First-principles data

a (11-20)-oriented LiAlPI surface (space group R3m, no. 160) (4.2 Å film) was studied in LDA (remark: doubtful: the cells may differ in a second way, such as a distortion that only some of them made, so their differences needn't come from the stated change), where its mean nearest-neighbour (NN) spacing equals 2.381 Å, its slab thickness d between the centres of the outermost atoms equals 4.588 Å and its shortest interatomic distance d_min equals 2.237 Å.

A neutral vacancy on the N sublattice (site 4 of 4) in ordered Sc0.5In0.5N (space group P2/m, no. 10) (24-atom cell, from the pure elements) was studied in GGA-PBE (remark: doubtful: it includes the strain energy of another functional's geometry), where its formation energy equals 1.6 eV.

Within GGA-PBEsol, the (11-20) surface of Sc3InN4 (space group R-3m) (8.0 Å film) is found to have a surface energy γ of 2.6 J/m2.

Within SevenNet-0 (machine-learned potential), Pt4GeSi3 (space group Pm) is found to have a ΔHf of -0.6 eV atom⁻¹.

Mg2SnSiN4 (space group Pc, no. 7) was studied in HSE06@PBE, where its computed band-gap energy equals 3.5 eV.

A substitutional Lu impurity at the La site in LaAl2Ge2 (space group P-3m1, no. 164) (1 in 6) was studied in GGA-PBE, where its energy of substitution equals 0.8 eV.

Within PW91, P substituting for Si (next to 1 Ge and 3 Si) in SiGe (space group R3m) (under +0.5% of biaxial strain in the (0001) plane ({111} on the underlying cubic axes), 12.5% P) is found to have a computed electronic gap between occupied and empty levels of 0.000 eV.

Within PBE+D3(BJ), a free-standing 2D crystal of TaPtS3Se (space group Pm, no. 6) (2 layers) is found to have a cleavage energy Ecl of 0.5 J/m2.

When Fe3Si (Fm-3m) is measured, the ordered moment is 2.2 μB (for Fe). Within GGA-PBE, Fe3Si (space group Fm-3m) is found to have a near-Fermi-level density of states (DOS, window half-width ≈ 0.2 eV) of 0.758 states/eV per atom, a ⟨vF⟩ of 2.633 10⁵ m/s, an electron spin polarization in an energy window around EF of -10.72 % and a maximum spin magnetic moment on a single atom of 2.524 μB.

Within LAK, a (11-20)-oriented Mg2AsI surface (space group R3m, no. 160) (6.6 Å film) (remark: doubtful: the cell's symmetry or starting geometry may have kept it from a lower structure) is found to have a computed minimum direct band gap of 1.817 eV.

Ga4Al2P3N3 (space group C222, no. 21) was studied in PET-OMAD-S+D3(BJ) (machine-learned potential), where its ΔHf equals -0.5 eV atom⁻¹.

a (11-20)-oriented O3-type sodium ferrite surface (6.1 Å film) was studied in PET-OMat-S (machine-learned potential) (remark: not the ground state), where its surface energy γ equals 1.6 J/m2.

Experiment gives bulk Si (4-layer polytype, P63/mmc) a band gap of 1.2 eV (optical transmission). Within HSE06, a (11-20)-oriented hexagonal diamond silicon surface (space group P63/mmc, no. 194) (9.5 Å film, hydrogen-capped) is found to have a computed band-gap energy of 2.0 eV.

dihafnium silicide (space group I4/mcm, no. 140) was studied in revPBE, where its near-Fermi-level density of states (DOS, window half-width ≈ 0.2 eV) equals 0.397 states/eV per atom.

AlGaZnO4 (space group Imma, no. 74) was studied in PBE+U, where its average volume per atom equals 10 Å3/atom.

Within PBE+D3(BJ), a substitutional Sb impurity at the Bi site (site 1 of 2) in Bi3Se4 (space group R-3m, no. 166) (1 in 12) is found to have an a of 4.314 Å, a c-axis length of 36.76 Å, an average of the 6 shortest interatomic distances from the doping site of 2.915 Å and a change in average atomic volume of -0.600 %.

Al3Ga3As4P2 (space group Cm, no. 8) was studied in PET-MAD-S 1.6 (machine-learned potential), where its ΔHf equals -0.5 eV atom⁻¹.

Within GGA-PBEsol, a (010)-oriented AuCuSn8 surface (space group C222, no. 21) (17.4 Å film) is found to have a mean nearest-neighbour (NN) spacing of 2.745 Å, a slab thickness d between the centres of the outermost atoms of 14.35 Å and a shortest interatomic distance d_min of 2.675 Å.

Sc3Al2InN6 (space group C2/m, no. 12) was studied in MACE-MPA-0 (machine-learned potential), where its B0 equals 210 GPa.

Within PET-OMAD-S (machine-learned potential), In2Al2As3Sb (space group Amm2, no. 38) is found to have an average volume per atom of 27 Å3/atom.

Experiment gives TiFe2 (P63/mmc) an ordered moment of 1.4 μB (for Fe, the largest, on the 6h site, at 4 K). C14 Laves phase TiFe2 was studied in LDA, where its near-Fermi-level density of states (DOS, window half-width ≈ 0.4 eV) equals 1.450 states/eV per atom, its electron spin polarization in an energy window around EF equals -8.85 % and its maximum spin magnetic moment on a single atom equals 0.898 μB.

Within GGA-PBE, a (010)-oriented CrVP2 surface (space group Imm2, no. 44) (7.9 Å film) (remark: doubtful) is found to have a near-Fermi-level density of states (DOS, window half-width ≈ 0.2 eV) of 0.995 states/eV per atom.

MgZn2O3 (space group Cm, no. 8) was studied in AM05, where its average volume per atom equals 12 Å3/atom.

Within GGA-PBEsol, rhombohedral K2Sn2O3 is found to have a highest Gamma-point phonon wavenumber of the calculated cell of 694.7 cm^-1.

Within GGA-PBE, a (110)-oriented Sc2GaAlN4 surface (space group P4/mmm, no. 123) (10.8 Å film) is found to have an E_vac − E_CBM of 3.3 eV.

The (010) surface of MgCdZn2S4 (space group Cm) (3.9 Å film) was studied in LDA, where its E_vac − E_CBM equals 3.6 eV.

Within MACE-MPA-0 (machine-learned potential), a (110)-oriented CoCu2 surface (space group I4/mmm, no. 139) (6.9 Å film) is found to have a surface energy γ of 1.6 J/m2.

A neutral Ga-on-In antisite (next to 1 Ga and 3 S) in In2Ga2SSe3 (space group P3m1) (32-atom cell) was studied in HSE06, where its computed largest gap near EF equals 1.444 eV and its computed electronic gap between occupied and empty levels equals 1.444 eV.

a (110)-oriented lanthanum monoxide surface (space group Fm-3m, no. 225) (5.4 Å film) was studied in PBE+D3, where its work function φ equals 2.4 eV.

a (110)-oriented zincblende aluminum arsenide surface (space group F-43m, no. 216) (10.1 Å film) was studied in LAK (remark: doubtful: it includes the strain energy of another functional's geometry), where its surface energy γ equals 0.9 J/m2.

Ge substituting for Si in CsCl-type RuSi (space group Pm-3m) (1 in 16) was studied in GGA-PBEsol, where its near-Fermi-level density of states (DOS, window half-width ≈ 0.4 eV) equals 0.154 states/eV per atom.

A substitutional P impurity at the Se site in a sheet of tantalum diselenide (1 in 24) was studied in GGA-PBE, where its energy of substitution equals 1.3 eV.